ClF6K (R-3, rhombohedral) by PET-MAD-S 1.6+D3(BJ) (machine-learned potential) -> mean atomic volume 13.5 Å³/atom
CdTe4Zn3 (R3m, rhombohedral) by bond-order (force field) -> mean atomic volume 28.9 Å³/atom
GaRhZr (P-62m, hexagonal) by r2SCAN -> mean atomic volume 16.9 Å³/atom
As3P3Sr2 (Cm, monoclinic) by MACE-MPA-0 (machine-learned potential) -> mean atomic volume 23.9 Å³/atom
FeNi6Pd2 (C2/m, monoclinic) by r2SCAN -> mean atomic volume 11.8 Å³/atom
CoCu2In3 (C2/m, monoclinic) by r2SCAN -> mean atomic volume 15.9 Å³/atom
NaCl-type NdP by PBEsol -> mean atomic volume 24.1 Å³/atom; vs expt.: volume 22.93 Å³/atom (diffraction)
Zn3Se2Te (F222) by r2SCAN -> mean atomic volume 24.4 Å³/atom
Fe6Ni4Pd3Pt (P1, triclinic) by MACE-MPA-0 (machine-learned potential) -> mean atomic volume 12.9 Å³/atom
HfSe2Te4VZr (P1, triclinic) by r²SCAN+D3(BJ) -> mean atomic volume 27.3 Å³/atom
FeLiO6Pb2 (C2/c, monoclinic) by r2SCAN (remark: not the ground state) -> mean atomic volume 13.2 Å³/atom
CoCu2Ni2 (I4mm, tetragonal) by PBEsol -> mean atomic volume 10.7 Å³/atom
Al2Ga3P2Sb3 (R3m, rhombohedral) by PBEsol -> mean atomic volume 25.2 Å³/atom
Al2As8BiIn8Sb (Pm, monoclinic) by PBEsol -> mean atomic volume 28.7 Å³/atom
Fe4Hf5Mo (P4/mmm, tetragonal) by r2SCAN -> mean atomic volume 15.9 Å³/atom
BaIr4La8 (C2/m, monoclinic) by MACE-MPA-0 (machine-learned potential) -> mean atomic volume 35.8 Å³/atom
AsGeV6 (Pm-3, cubic) by PET-OMat-S (machine-learned potential) -> mean atomic volume 13.4 Å³/atom
SiTeV (P4/nmm, tetragonal) by rVV10 -> mean atomic volume 19.7 Å³/atom
Sn3SiAs4S4 (P1) by rev-vdW-DF2 -> mean atomic volume 26.1 Å³/atom
Ca2GeSiZn2 (P-6m2, hexagonal) by PET-OMAD-S (machine-learned potential) -> mean atomic volume 20.6 Å³/atom
Y2Rh2Zn (Immm) by r²SCAN+D3(BJ) -> mean atomic volume 19.5 Å³/atom
Sn2Ta2Te12TiZr (P1, triclinic) by rVV10 -> mean atomic volume 31.2 Å³/atom
AlTaTi (P6_3/mmc, hexagonal) by PBEsol -> mean atomic volume 16.3 Å³/atom
CaSr8 (I4/mmm, tetragonal) by PET-OMat-S (machine-learned potential) -> mean atomic volume 53.3 Å³/atom
Ru2SiW (P4/mmm, tetragonal) by PBEsol -> mean atomic volume 13.3 Å³/atom
MoNb (Fd-3m, cubic) by r²SCAN+rVV10 -> mean atomic volume 16.5 Å³/atom
Mg5Pb3S4Se2Te2 (I4mm, tetragonal) by PBEsol -> mean atomic volume 23.8 Å³/atom
IrPS3Se (C2/m, monoclinic) by rVV10 -> mean atomic volume 21.4 Å³/atom
Al2In4P3Sb3 (Cm, monoclinic) by PET-OMat-S (machine-learned potential) -> mean atomic volume 29.1 Å³/atom
Co8NiPd2 (C2/m, monoclinic) by r2SCAN -> mean atomic volume 11.6 Å³/atom
Cu3OS4Sr2 (Imm2, orthorhombic) by PBEsol -> mean atomic volume 18.0 Å³/atom
marcasite-type N2Ru by r2SCAN -> mean atomic volume 9.0 Å³/atom